Within DFT (PBEsol), BaSrTi2O6 in P4/mmm (+1% uniaxial strain along [001]) is found to have an average transverse strain of -0.242 %.
S2Se2SnTi in P3m1, no. 156 (biaxial ε_∥ = +1%, (0001) plane) was studied in rVV10, where its out-of-plane strain ε_⊥ for the (0001) orientation equals -0.793 %.
Ba2O6SbTa in P4/mmm, no. 123 was studied in AM05, where its average DOS within approximately ±0.2 eV of the Fermi level equals 0.108 states/eV per atom.
BGa2P3 in P3m1, no. 156 was studied in PET-OMAD-S (machine-learned potential), where its ΔE_f equals -0.2 eV atom⁻¹.
Au in Fm-3m was studied in DFT (PBEsol), where its elastic tensor component C44 equals 36.58 GPa, its ν (Hill average) equals 0.433, its longitudinal wave velocity of the polycrystalline aggregate equals 3.297 km/s, its transverse elastic wave velocity in the polycrystal equals 1.132 km/s and its Debye temperature from elastic constants equals 149.1 K. In the lab, it shows a C44 of 43.6 GPa (fcc, single crystal), a Poisson's ratio of 0.42, a longitudinal speed of sound of 3.24 km/s (polycrystal, 295 K), a transverse speed of sound of 1.2 km/s (approximate) and a Debye temperature of 170 K (fcc).
Mo3S4Se4Sn in Pmm2, no. 25 was studied in vdW-DF-cx, where its computed energy band gap equals 0.0 eV.
Within PBE+D3, Bi5SbSe4Te5 in Cm, no. 8 (biaxial ε_∥ = +2.4%, (001) plane) (remark: doubtful: the gap is so narrow that the bands may be crossed or inverted) is found to have a computed E_g (direct) of 0.115 eV.
Within DFT (PBEsol), Pb2CeWS6 in P4/mmm is found to have a ΔE_f of -0.5 eV atom⁻¹.
lanthanum dititanate pyrochlore (biaxial ε_∥ = +3%, (110) plane) was studied in r2SCAN meta-GGA, where its ρ_calc equals 5.473 g cm⁻³, its average nearest-neighbour interatomic distance equals 2.075 Å, its d_min(La–first shell) equals 2.277 Å, its distance from lanthanum to the furthest atom in its first coordination sphere equals 2.300 Å and its out-of-plane strain ε_⊥ for the (110) orientation equals -2.096 %. In experiments on unstrained La2Ti2O7 (monoclinic layered perovskite, P21), the density is 5.78 g/cm³ (theoretical density from unit cell).
Within MACE-MPA-0 (machine-learned potential), beta-tin Si in I41/amd (+1.5% uniaxial strain along [110]) is found to have an atomic volume of 15 Å3/atom. In the lab, unstrained Si (Fd-3m) shows a volume of 20.02 Å³/atom (diffraction).
Within DFT (PBEsol), strontium lead zirconium oxide (SrPbZr2O6) in Pmm2, no. 25 (biaxial ε_∥ = +1.6%, (010) plane) is found to have a computed E_g (direct) of 3.366 eV.
tin zinc oxide (SnZnO2) in P4mm, no. 99 was studied in vdW-DF-cx, where its m_e* equals 0.51 m0.
tantalum niobium carbide (TaNbC2) in P-6, no. 174 (pressurized to 2.5 GPa) was studied in AM05, where its atomic volume equals 12 Å3/atom.
Within DFT (PBEsol), Pb2SeTe2Zn in P-3m1, no. 164 (remark: doubtful: it includes the strain energy of another functional's geometry) is found to have a ΔE_f of -0.3 eV atom⁻¹.
Within r2SCAN meta-GGA, CGe7Si8 in C2, no. 5 (biaxial ε_∥ = +1.5%, (001) plane) is found to have a m_e* of 0.29 m0.
Within HSE06 hybrid DFT, calcium magnesium silicide in Pnma, no. 62 (+2.4% uniaxial deformation along [001], cell otherwise fixed) (remark: doubtful: the step to a band edge, which was taken from another method's bands, may not hold here) is found to have a computed energy band gap of 0.3 eV. As measured, unstrained CaMgSi (Pnma) has a band gap of 0.26 eV (photoemission).